Calculated properties

MnPdPtNi (space group Pmmm), P = 4 GPa by DFT-LDA => D(E_F) 1.002 states/eV per atom, Fermi velocity averaged over the Fermi surface 2.994 10⁵ m/s, spin polarization around the Fermi energy 4.15 %, maximum local spin moment 3.450 μ_B
indium metal (In) (space group Im-3m) by revTPSS => D(E_F) 0.455 states/eV per atom
PbGe (space group F-43m), P = 4 GPa by DFT (PBEsol) => D(E_F) 0.133 states/eV per atom
NbGeC2 (space group P6_3mc), P = 6 GPa by DFT (PBE) (remark: doubtful) => D(E_F) 0.411 states/eV per atom
In4Sb3I3 (space group P2/m), -1.5% biaxial strain in the (001) plane by WC => D(E_F) 0.346 states/eV per atom, strain energy 2.013 meV/atom, direction-averaged in-plane stress σ_ip (positive for tension) -0.731 GPa
TaSe2, sheet by DFT (r2SCAN) => D(E_F) 0.601 states/eV per atom
TiNbO4 (space group Cmmm) by DFT (PBEsol) => D(E_F) 0.622 states/eV per atom
Sr2ZrRuO6 (space group I4/m) by DFT (r2SCAN) => D(E_F) 0.288 states/eV per atom, spin polarization around the Fermi energy -100 %, maximum local spin moment 1.149 μ_B
face-centered cubic metallic rhodium by DFT-LDA => D(E_F) 1.192 states/eV per atom, Fermi velocity averaged over the Fermi surface 6.508 10⁵ m/s
PtPdZn2 (space group Pmmm), (001) in-plane biaxial strain of +2% by DFT (PBE) => D(E_F) 0.204 states/eV per atom, Fermi velocity averaged over the Fermi surface 10.92 10⁵ m/s
Sc2Zn2CP2 (space group P-6m2) by PW91 => D(E_F) 0.197 states/eV per atom
PbSn9 (space group C2), at 1 GPa by PBE+D3(BJ) => D(E_F) 0.442 states/eV per atom
fcc cobalt metal by WC => D(E_F) 1.235 states/eV per atom, Fermi velocity averaged over the Fermi surface 3.670 10⁵ m/s, spin polarization around the Fermi energy -74.65 %, maximum local spin moment 1.686 μ_B; vs measured: Co (cubic close-packed (fcc), nanocrystalline, Fm-3m): ordered moment = 1.8 μB (film, 21.6 nm, for Co, 300 K, SQUID magnetometry)
MoReTe4 (space group P-6m2) by DFT (PBE) => D(E_F) 0.540 states/eV per atom, maximum local spin moment 0.000 μ_B
Sn2NbZrO6 (space group P4/mmm) by DFT (PBEsol) => D(E_F) 0.416 states/eV per atom
PdPtGeSi (space group Pm), with the lattice vectors of NiPtGeSi by BLYP => D(E_F) 0.230 states/eV per atom
TiVSi2 (space group Cmmm) by DFT (PBE) => D(E_F) 0.654 states/eV per atom
ZnSiPBi (space group R3m), P = 0.5 GPa by AM05 (remark: doubtful: the k-mesh, or the interpolation on it, may be too coarse) => D(E_F) 0.646 states/eV per atom, Fermi velocity averaged over the Fermi surface 5.778 10⁵ m/s
SiSn (space group P6_3/mmc) by revPBE => D(E_F) 0.520 states/eV per atom, Fermi velocity averaged over the Fermi surface 9.595 10⁵ m/s
Mg7La (space group P4/mmm), +1% biaxial strain in the (001) plane by PBE+D4 => D(E_F) 0.471 states/eV per atom, direction-averaged in-plane stress σ_ip (positive for tension) 0.529 GPa
AlNbMo2 (space group Fm-3m) by DFT (PBE) => D(E_F) 0.873 states/eV per atom, Fermi velocity averaged over the Fermi surface 4.187 10⁵ m/s
MoRuSi (space group P-62m) by DFT (PBE) => D(E_F) 1.227 states/eV per atom
CoPt2Si6 (space group Immm) by LAK => D(E_F) 0.139 states/eV per atom
Ta3Ru3Ge2Si (space group P-6) by DFT (PBEsol) => D(E_F) 0.714 states/eV per atom
WNbS2Te2 (space group P3m1), with the lattice vectors of WVS2Te2 by PBE+D3(BJ) => D(E_F) 1.004 states/eV per atom
Hf4Al2CO (space group P-3m1) by DFT (PBEsol) => D(E_F) 0.425 states/eV per atom
IrCuAl (space group P3m1), on the lattice of CoCuAl by DFT-LDA => D(E_F) 0.445 states/eV per atom, Fermi velocity averaged over the Fermi surface 5.806 10⁵ m/s
SnGe (space group P63/mmc), at 6 GPa by PW91 => D(E_F) 0.518 states/eV per atom
Te (space group Pm-3m), -3.6% biaxial strain in the (001) plane by DFT-LDA (remark: doubtful) => D(E_F) 0.567 states/eV per atom, Fermi velocity averaged over the Fermi surface 15.03 10⁵ m/s
VNiCu (space group Imm2), uniaxial strain ∥ [001]: +1.5% by DFT (r2SCAN) => D(E_F) 0.604 states/eV per atom, Fermi velocity averaged over the Fermi surface 3.812 10⁵ m/s
TaSiC2 (space group P63mc) by DFT (PBE) => D(E_F) 0.367 states/eV per atom, isotropic shear modulus μ (Hill approximation) 96.76 GPa, polycrystalline Young's modulus (Hill) 249.7 GPa, elastic tensor component C11 375.3 GPa, elastic tensor component C12 112.2 GPa, elastic tensor component C13 104.5 GPa
CSi3 (space group P-4m2), +6.75% shear, axes [100] and [001] by DFT (PBEsol) => D(E_F) 0.146 states/eV per atom